Within r²SCAN shifted to the HSE06 gap, BiMgSc₂O₆ [R3] is found to have a long-wavelength index of refraction of 2.35, an optical dielectric constant of 5.52, an index of refraction at 589 nm of 2.32, a long-wavelength birefringence of 0.071, a double refraction for 589 nm light of 0.360 and a threshold energy for direct absorption of 1 per micrometer of 1.34 eV. kappa-Ga₂O₃ was studied in r²SCAN shifted to the HSE06 gap, where its long-wavelength index of refraction equals 1.89, its optical dielectric constant equals 3.56, its index of refraction at 589 nm equals 1.92, its long-wavelength birefringence equals 0.024, its double refraction for 589 nm light equals 0.023 and its ν_d equals 44. Measurements on Ga2O3 (Pna21) find a refractive index of 1.94 (film, 185 nm, at 633 nm, spectroscopic ellipsometry). Measurements on Ga2O3 (β, C2/m) find an electronic permittivity of 3.57. AlSnAsO6 [P-31c] was studied in r²SCAN shifted to the HSE06 gap, where its long-wavelength index of refraction equals 1.91, its optical dielectric constant equals 3.64, its index of refraction at 589 nm equals 1.94, its long-wavelength birefringence equals 0.028, its double refraction for 589 nm light equals 0.025 and its ν_d equals 42. Within r²SCAN+U+rVV10 shifted to the HSE06 gap, KTiCl4 [C2/c] is found to have a long-wavelength index of refraction of 1.66, an optical dielectric constant of 2.77, an index of refraction at 589 nm of 1.70, a long-wavelength birefringence of 0.048, a double refraction for 589 nm light of 0.059 and a threshold energy for direct absorption of 1 per micrometer of 2.94 eV. Within r²SCAN+rVV10 shifted to the HSE06 gap, C₁₇H₁₇N₃O₃ [P-1] is found to have a long-wavelength index of refraction of 1.79, an optical dielectric constant of 3.21, an index of refraction at 589 nm of 1.85, a long-wavelength birefringence of 0.268, a double refraction for 589 nm light of 0.310 and a ν_d of 19. Within r²SCAN+rVV10 shifted to the HSE06 gap, CsAgZnCl₄ [P2₁/m] is found to have a long-wavelength index of refraction of 1.76, an optical dielectric constant of 3.09, an index of refraction at 589 nm of 1.79, a long-wavelength birefringence of 0.034, a double refraction for 589 nm light of 0.035 and a ν_d of 42. K₄HgNp₃O₁₂ [Im-3m] was studied in r²SCAN shifted to the HSE06 gap, where its long-wavelength index of refraction equals 2.16, its optical dielectric constant equals 4.68, its index of refraction at 589 nm equals 2.27, its threshold energy for direct absorption of 1 per micrometer equals 3.23 eV, its calculated offset of the absorption onset above the band gap equals 0.56 eV and its threshold energy for direct absorption of 10 per micrometer equals 3.66 eV. Within r²SCAN+rVV10 shifted to the HSE06 gap, Cs₂RbPtO₂ [Pnnm] is found to have a long-wavelength index of refraction of 2.03, an optical dielectric constant of 4.14, an index of refraction at 589 nm of 1.89, a long-wavelength birefringence of 0.070, a double refraction for 589 nm light of 0.081 and a threshold energy for direct absorption of 1 per micrometer of 1.68 eV. Within r²SCAN+U shifted to the HSE06 gap, eldfellite (NaFe(SO₄)₂) is found to have a long-wavelength index of refraction of 1.71, an optical dielectric constant of 2.94, an index of refraction at 589 nm of 1.76, a long-wavelength birefringence of 0.014, a double refraction for 589 nm light of 0.024 and a ν_d of 19. Within r²SCAN+rVV10 shifted to the HSE06 gap, CsAg2InCl6 [R3] is found to have a long-wavelength index of refraction of 1.85, an optical dielectric constant of 3.44, an index of refraction at 589 nm of 1.90, a long-wavelength birefringence of 0.007, a double refraction for 589 nm light of 0.007 and a ν_d of 27. Within r²SCAN shifted to the HSE06 gap, SrVAsO6 [P-31c] is found to have a long-wavelength index of refraction of 2.10, an optical dielectric constant of 4.42, an index of refraction at 589 nm of 2.20, a long-wavelength birefringence of 0.155, a double refraction for 589 nm light of 0.184 and a ν_d of 14. Within r²SCAN shifted to the HSE06 gap + spin-orbit coupling, K2BePo2 [Ibam] is found to have a long-wavelength index of refraction of 2.39, an optical dielectric constant of 5.73, an index of refraction at 589 nm of 2.72, a long-wavelength birefringence of 0.159, a double refraction for 589 nm light of 0.207 and a threshold energy for direct absorption of 1 per micrometer of 1.89 eV.